First-principles data

B12Be3Mg5 (No. 10) was studied in DFT (PBE), where its average volume per atom equals 9.1 A^3/atom. As measured, OPb (P4/nmm) has a volume of 19.83 Å³/atom (295 K, diffraction). Within r2SCAN meta-GGA, OPb (No. 225) is found to have an average volume per atom of 17.7 A^3/atom. RbNa2AuS2 (Pnnm) was studied in HSE06 hybrid DFT, where its average volume per atom equals 27.8 A^3/atom. Within r2SCAN meta-GGA, BBeTa4 (No. 125) is found to have an average volume per atom of 14.1 A^3/atom. InKTe2 (No. 140) was studied in r2SCAN meta-GGA, where its average volume per atom equals 41.7 A^3/atom. Within DFT (PBE), Sm3Tl4 (No. 148) is found to have an average volume per atom of 28.7 A^3/atom. Al3Hf2V3Zr (No. 166) was studied in r2SCAN meta-GGA, where its average volume per atom equals 17.2 A^3/atom. Within r2SCAN meta-GGA, AlLi2RhS4 (No. 15) is found to have an average volume per atom of 15.8 A^3/atom. Within r²SCAN+rVV10, CClHf (No. 12) is found to have an average volume per atom of 17.1 A^3/atom. Within r²SCAN+rVV10, BiMg7 (No. 187) is found to have an average volume per atom of 23.2 A^3/atom. Within r²SCAN+rVV10, Rb2PdI4 (P4/mmm) is found to have an average volume per atom of 44.0 A^3/atom. Ga2HgLuZr (No. 136) was studied in DFT (PBE), where its average volume per atom equals 20.4 A^3/atom.